With B1WC, we obtain for a neutral O vacancy in LiOH (space group P4/nmm) (24-atom cell) a calculated widest gap near the Fermi level of 5.580 eV and a calculated gap between filled and empty levels of 5.580 eV.

Calculations on Ge2Si (space group C2221, orthorhombic) with PBE0 yield a calculated widest gap near the Fermi level of 1.802 eV and a calculated gap between filled and empty levels of 1.802 eV.

With HSE, we obtain for Sn2GeSiO8 (space group P2/m, monoclinic) a calculated widest gap near the Fermi level of 3.355 eV and a calculated gap between filled and empty levels of 3.355 eV.

Calculations on yttrium on the magnesium site in chalcopyrite magnesium germanium diphosphide (1 out of 8) with MGGAC yield a calculated widest gap near the Fermi level of 2.006 eV and a calculated gap between filled and empty levels of 0.000 eV. When undoped MgGeP2 (sphalerite, F-43m) is measured, the band gap is 2.0 eV.

Calculations on Te substituting for Se (4-fold site) in SrSb2Se4 (space group Fdd2) (1 in 16) with r²SCAN yield a calculated widest gap near the Fermi level of 1.413 eV and a calculated gap between filled and empty levels of 1.413 eV.

Calculations on carbon on the nitrogen site (next to 1 Al and 3 In) in InAlN2 (space group R3m, rhombohedral) (1 out of 16) with HSE yield a calculated widest gap near the Fermi level of 0.874 eV and a calculated gap between filled and empty levels of 0.000 eV. Experiment gives Al0.5In0.5N (alloy, wurtzite, P63mc) an optical gap of 2.56 eV (film, sputtered on sapphire, degenerate n-type 10^20-10^21 cm-3, Burstein-Moss shifted).

With r²SCAN, we obtain for CsRbZn2P2 (space group P-3m1, trigonal) a calculated widest gap near the Fermi level of 0.836 eV and a calculated gap between filled and empty levels of 0.836 eV.

Calculations on Mn substituting for Zn in LiNbO3-type ZnGeO3 (space group R3c) (1 in 8) with r2SCAN0 yield a calculated widest gap near the Fermi level of 3.747 eV, a calculated gap between filled and empty levels of 3.747 eV, a net spin moment of the cell of 5 μB and a largest spin moment on one atom of 4.348 μB.

With HSE, we obtain for iron on the nickel site (site 1 of 2) in CaNi4O8 (space group R-3m, rhombohedral) (1 out of 8) (remark: doubtful) a calculated widest gap near the Fermi level of 0.704 eV.

Calculations on a neutral missing scandium atom in ScSeS (space group P-1, triclinic) (36-site supercell) with GGA-PBEsol yield a calculated widest gap near the Fermi level of 0.804 eV and a calculated gap between filled and empty levels of 0.000 eV.

With GGA-PBEsol, we obtain for cobalt on the aluminum site in β-silver aluminium oxide (1 out of 8) (remark: doubtful) a calculated widest gap near the Fermi level of 0.553 eV. Experimentally, undoped AgAlO2 (Pna21) has a band gap of 2.83 eV.

With HSE, we obtain for nickel on the silver site in chalcopyrite AISe (space group I-42d, tetragonal) (1 out of 8) a calculated widest gap near the Fermi level of 0.671 eV, a calculated gap between filled and empty levels of 0.671 eV, a net spin moment of the cell of 1 μB and a largest spin moment on one atom of 0.937 μB. When undoped AgInSe2 (I-42d) is measured, the band gap is 1.2 eV.

With r²SCAN, we obtain for selenium on the sulfur site (site 1 of 3) in a sheet of InAlS3 (1 out of 24) a calculated widest gap near the Fermi level of 2.610 eV and a calculated gap between filled and empty levels of 2.610 eV.

With HSE, we obtain for silicon on the phosphorus site in In5P2As3 (space group C2, monoclinic) (1 out of 6) a calculated widest gap near the Fermi level of 0.622 eV and a calculated gap between filled and empty levels of 0.000 eV. Experiment gives In5P2As3 (alloy, F-43m) a band gap of 0.79 eV (film, 77 K, photoluminescence).

Calculations on gallium on the silicon site (site 3 of 4) in silicon(IV) oxide (SiO2) (space group P21/c, monoclinic) (1 out of 16) with GGA-PBEsol yield a calculated widest gap near the Fermi level of 5.339 eV and a calculated gap between filled and empty levels of 0.000 eV. Measurements on undoped SiO2 (quartz, P3121) find a band gap of 9.0 eV (approximate).

Calculations on a neutral missing oxygen atom (site 1 of 4) in ZrVO4 (space group C2/m, monoclinic) (36-site supercell) with HSE yield a calculated widest gap near the Fermi level of 2.116 eV, a calculated gap between filled and empty levels of 2.116 eV, a net spin moment of the cell of 8 μB and a largest spin moment on one atom of 1.548 μB.

With M06-2X, we obtain for Mo2Se3Te (space group R3m, rhombohedral) a calculated widest gap near the Fermi level of 3.153 eV and a calculated gap between filled and empty levels of 3.153 eV. Experimentally, Mo2Se3Te (alloy, P63/mmc) has an optical gap of 1.42 eV (1 layer, photoluminescence peak).

Calculations on a neutral As interstitial in Ba4As2ClI (space group P2/m) (32-atom cell) with r2SCAN+rVV10 yield a calculated widest gap near the Fermi level of 0.705 eV and a calculated gap between filled and empty levels of 0.381 eV.

With MS-B86bl, we obtain for AuAgF5 (space group C2/c, monoclinic) a calculated widest gap near the Fermi level of 1.298 eV and a calculated gap between filled and empty levels of 0.000 eV.

Calculations on a neutral missing selenium atom in Au3VSe4 (space group P-43m, cubic) (32-site supercell) with HSE yield a calculated widest gap near the Fermi level of 0.883 eV and a calculated gap between filled and empty levels of 0.883 eV.

Calculations on Na2TiGeO5 (space group P4/nmm) with optB86b-vdW yield a calculated widest gap near the Fermi level of 3.358 eV and a calculated gap between filled and empty levels of 3.358 eV.

With HISS, we obtain for Na3InP2O8 (space group C2/m, monoclinic) a calculated widest gap near the Fermi level of 6.639 eV and a calculated gap between filled and empty levels of 6.639 eV.

With MS-PBEl, we obtain for CsKPdH2 (space group I4mm, tetragonal) a calculated widest gap near the Fermi level of 1.279 eV and a calculated gap between filled and empty levels of 1.279 eV.

With HSE, we obtain for aluminum on the magnesium site in MgCdSeTe (space group I212121, orthorhombic) (doped with 25% aluminum) a calculated widest gap near the Fermi level of 1.374 eV and a calculated gap between filled and empty levels of 0.000 eV.